Cu3Zn [P-6m2, No. 187]
functional: DFT-PBE
lattice constant a: 2.612 Å
lattice constant c: 8.412 Å
density: 8.556 g/cm³
mean distance to the nearest neighbour: 2.571 Å
mean distance from Cu to its 12 nearest neighbours: 2.595 Å

TiTaCN [R3m, No. 160], (11-20) facet, 9.2 Å thin film
functional: PET-MAD-S 1.6 (machine-learned potential)
surface energy: 3.30 J/m2

ordered AlAs0.75P0.25 [P-43m, No. 215]
functional: DFT-PBE
calculated band gap: 1.38 eV

rutile-type iridium oxide, P dopant on an O site (PO), 1 out of 16
functional: DFT-r2SCAN
density of states within about 0.4 eV of the Fermi level: 0.473 states/eV per atom

ThCr2Si2-type YIr2Si2
functional: DFT-r2SCAN
lattice constant a: 4.064 Å
lattice constant c: 9.926 Å
measured: a = 4.048 Å (ThCr2Si2-type (low-temperature polymorph), 300 K, powder XRD)

AuCuFe2Bi2 [P-4m2], (001) surface, 15.2 Å film
functional: DFT-PBE
work function: 3.86 eV

manganese selenide [C2/m, No. 12], I dopant on a Se site (ISe), +2% (11-20) epitaxial strain, dopant fraction 1/18
functional: AM05
remark: doubtful
net spin moment of the cell: 0.004 μB
largest spin moment on one atom: 4.082 μB

Al3Ga5Te2Se2S4 [P1]
functional: SevenNet-l3i5 (machine-learned potential)
transverse speed of sound in a polycrystal: 1.819 km/s
elastic Debye temperature: 201.6 K